{"compound": "Pt3Ni4", "space_group": "Immm, No. 71", "method": "PBEsol", "calculated electronic band gap [eV]": 0.00}
{"compound": "GdTaO4", "space_group": "P2/c", "method": "HSE06+BSE", "remark": "doubtful", "binding energy of the lowest Q = 0 exciton [eV]": 0.976, "refractive index at 589 nm including excitonic effects": 2.137}
{"compound": "Mg4In2N", "space_group": "I41/amd", "method": "r2SCAN", "volume per atom [Å³/atom]": 18.2}
{"compound": "Zr2B", "space_group": "R-3m, No. 166", "system": "C_B, sublattice concentration 1/8", "method": "r2SCAN", "unit-cell parameter a [angstrom]": 3.185, "c-axis length [angstrom]": 34.50, "average nearest-neighbor distance at the 3-coordinate dopant site [angstrom]": 1.819, "volume change per atom [%]": -1.070}
{"compound": "FePd2Zn", "system": "(110) slab, t ≈ 8 Å, outermost Zn atoms replaced with Ga", "method": "r2SCAN", "E_vac − EF [eV]": 4.56}
{"compound": "MgAg2MnO4", "space_group": "P2/m", "system": "neutral Ag vacancy (site 1 of 2), 32-atom cell", "method": "revTPSS", "net spin magnetic moment per cell [μ_B]": 11, "maximum site-projected spin moment [μ_B]": 2.796}
{"compound": "(11-20)-oriented NaGeP surface", "space_group": "P6_3mc, No. 186", "system": "7.2-Å-thick slab", "method": "LDA", "ionization energy [eV]": 3.85}
{"compound": "Ti3RhCo2Ir6", "space_group": "P2/m, No. 10", "method": "LDA", "N(E) within ~0.4 eV of EF [states/eV per atom]": 0.912}
{"compound": "(001)-oriented InTeS surface", "space_group": "Cmcm, No. 63", "system": "14.2-Å-thick slab", "method": "r2SCAN", "calculated electronic band gap [eV]": 0.00}
{"compound": "(110)-oriented Ir2AuZn3 surface", "space_group": "P4/mmm, No. 123", "system": "8.7-Å-thick slab", "method": "WC", "E_vac − EF [eV]": 5.10}
{"compound": "(100)-oriented LaCoBN surface", "space_group": "P4/nmm, No. 129", "system": "12.9-Å-thick slab", "method": "PBEsol", "surface energy σ [J m⁻²]": 1.98}
{"compound": "(10-10)-oriented Y3Pt2AgIn3 surface", "space_group": "P-62m, No. 189", "system": "13.3-Å-thick slab", "method": "LDA", "E_vac − EF [eV]": 3.72}
{"compound": "LaFeO3", "space_group": "Imma, No. 74", "experiment": "LaFeO3 (orthorhombic perovskite, Pnma): ordered moment = 4.4 μB (for Fe, neutron diffraction)", "method": "r2SCAN+rVV10", "N(E) within ~0.4 eV of EF [states/eV per atom]": 0.189, "spin polarization P close to the Fermi level [%]": -31.43, "maximum site-projected spin moment [μ_B]": 4.025}
{"compound": "Zr2Ta2MoC5", "space_group": "C2/m, No. 12", "system": "neutral Mo_Ta, 30-atom host supercell", "method": "r2SCAN", "N(E) within ~0.4 eV of EF [states/eV per atom]": 0.267}
{"compound": "YW4O12", "space_group": "I4/mmm, No. 139", "system": "neutral W_i, pure-element reservoirs, 34-atom supercell", "method": "r2SCAN", "defect formation enthalpy ΔHf [eV]": 5.06}
{"compound": "ZrV2", "space_group": "P6_3/mmc, No. 194", "experiment": "ZrV2 (Fd-3m): volume = 17.15 Å³/atom (diffraction)", "method": "r2SCAN", "volume per atom [Å³/atom]": 16.4}